Calculated properties

We ran revTPSS on Be4PtRh in F222, orthorhombic and found that its E_f is -0.57 eV per atom.
When ZrYTe2 in P-3m1, trigonal is calculated with r2SCAN+rVV10, the E_f is -1.22 eV per atom.
When HfO3H2 in P2_1/c, monoclinic is calculated with r2SCAN meta-GGA, the E_f is -2.38 eV per atom.
When Ta4MgN3 in P6_3/mmc, hexagonal is calculated with r2SCAN meta-GGA, the E_f is -0.96 eV per atom.
When SrCaMn2O6 in P21/m is calculated with r2SCAN meta-GGA, the E_f is -2.59 eV per atom.
When Mg2NdSi2 in P4/mmm, tetragonal is calculated with r2SCAN meta-GGA, the E_f is -0.49 eV per atom.
We ran r2SCAN meta-GGA on CdZn4Si2O8(O2) in C2221 and found that its E_f is -1.90 eV per atom.
When W2O5 in P-1, triclinic is calculated with r2SCAN meta-GGA, the E_f is -2.21 eV per atom. As measured, W2O5 (phase not stated) has a formation enthalpy of -337.9 kcal/mol, or -2.093 eV/atom (298 K).
When beta-MoB2 in R-3m is calculated with r2SCAN meta-GGA, the E_f is -0.45 eV per atom. Experimentally, MoB2 (phase not stated) has a formation enthalpy of -23 kcal/mol (298 K).
When Pt8Nd3Na in R3m, rhombohedral is calculated with r2SCAN meta-GGA, the E_f is -1.04 eV per atom.
When Ni6Co3Fe2Mn7 in P4/mmm, tetragonal is calculated with r2SCAN meta-GGA, the E_f is -0.27 eV per atom.
When CaCdAsF in P4/nmm is calculated with r2SCAN+rVV10, the E_f is -1.99 eV per atom.
When pyrite-type SiN2 is calculated with r2SCAN meta-GGA, the E_f is -0.63 eV per atom.
We ran r2SCAN meta-GGA on Ti3TaO in Pm-3m and found that its E_f is -1.16 eV per atom.
We ran r2SCAN meta-GGA on BeGeN2 in P4_12_12, tetragonal and found that its E_f is -0.70 eV per atom.
When Rb4Ge9 in I4mm, tetragonal is calculated with r2SCAN meta-GGA, the E_f is -0.14 eV per atom.
When Ni3CoFe2Mn3 in P4mm, tetragonal is calculated with r2SCAN meta-GGA, the E_f is -0.21 eV per atom.
When GaPt6Er in P4/mmm, tetragonal is calculated with r2SCAN meta-GGA, the E_f is -0.80 eV per atom.
When Mg11Cu2S12 in P-3m1, trigonal is calculated with r2SCAN meta-GGA, the E_f is -1.46 eV per atom.
When ZnOsZr2 in Fm-3m, cubic is calculated with r2SCAN meta-GGA, the E_f is -0.41 eV per atom.
When alpha-quartz SiO2 is calculated with r2SCAN meta-GGA, the E_f is -3.02 eV per atom. In experiments on it, the formation enthalpy is -910.94 kJ/mol (alpha, 298 K).
We ran r2SCAN meta-GGA on InCuY in P-62m, hexagonal and found that its E_f is -0.50 eV per atom.
When Ba2CuO3 in Immm is calculated with r2SCAN+U, the E_f is -2.25 eV per atom.
When Ir4Be3Si in I4/mmm is calculated with r2SCAN meta-GGA, the E_f is -0.73 eV per atom.
We ran r2SCAN meta-GGA on Sn2Sc6N in Fm-3m, cubic and found that its E_f is -0.91 eV per atom.
When DyNi2Si in R-3m is calculated with r2SCAN meta-GGA, the E_f is -0.71 eV per atom.
We ran r2SCAN meta-GGA on Ti3In in I4/mmm (no spin) and found that its E_f is -0.18 eV per atom.
We ran r2SCAN meta-GGA on Ga2Y in P4_2/mmc, tetragonal and found that its E_f is -0.77 eV per atom. Experiment gives Ga2Y (P6/mmm) a formation enthalpy of -204 kJ/mol (give or take 0.024, by direct synthesis calorimetry).
When ordered Zr0.25Ti0.75FeSb in P-43m, cubic is calculated with r2SCAN meta-GGA, the E_f is -0.37 eV per atom.
When Ti19Si8 in Cmmm, orthorhombic is calculated with r2SCAN meta-GGA, the E_f is -0.61 eV per atom.
When CoTa8Si3 in P4/nnc, tetragonal is calculated with r2SCAN meta-GGA, the E_f is -0.56 eV per atom.
We ran r2SCAN meta-GGA on ZnOs3Hf4 in R-3m, rhombohedral and found that its E_f is -0.64 eV per atom.